DFT results

Q: What does MACE-MPA-0 (machine-learned potential) give for Be₂MgAs₂ (P3̄m1, trigonal)?
A: The atomic volume is 16.3 Å³ per atom.

Q: What does PBEsol give for Ru7Rh2Pt5 (P3m1) (+0.8% biaxial strain in the (10-10) plane)?
A: The density of electronic states g(E) within roughly 0.4 eV on either side of the Fermi level is 1.185 states/eV per atom, the strain energy is 2.905 meV atom⁻¹ and the average in-plane stress (tensile positive) is 4.216 GPa.

Q: What does PBEsol give for ordered Mg₀.₅Zn₀.₅SiN₂ (P2₁, monoclinic) (+1.5% biaxial strain in the (001) plane)?
A: The electron effective mass is 0.34 m_e.

Q: What does PBE give for cubic SrTiO3 (Pm-3m) (-0.8% uniaxial strain along [110])?
A: The atomic volume is 12.2 Å³ per atom.
In experiments on unstrained SrTiO3 (Pm-3m), the volume is 11.85 Å³/atom (diffraction).

Task: estimate the r2SCAN result for C15 Pd₂Sr (on the lattice of CaPd2).
Answer: bulk modulus B 129 GPa

Q: What does rev-vdW-DF2 give for GaCBr (P-3m1) (on the lattice of GaCI)?
A: The mean nearest-neighbour distance is 2.105 Å and the mean distance between the bromine site and the 3 closest atoms is 2.719 Å.

Q: What does PBE give for ordered Cd₀.₅Zn₀.₅Se (Pmn2₁, orthorhombic) (remark: doubtful)?
A: The static k value is 11.5.

Q: What does r2SCAN give for Ir₂CoSi₆ (I4/mmm, tetragonal)?
A: The density of electronic states g(E) within roughly 0.2 eV on either side of the Fermi level is 0.337 states/eV per atom.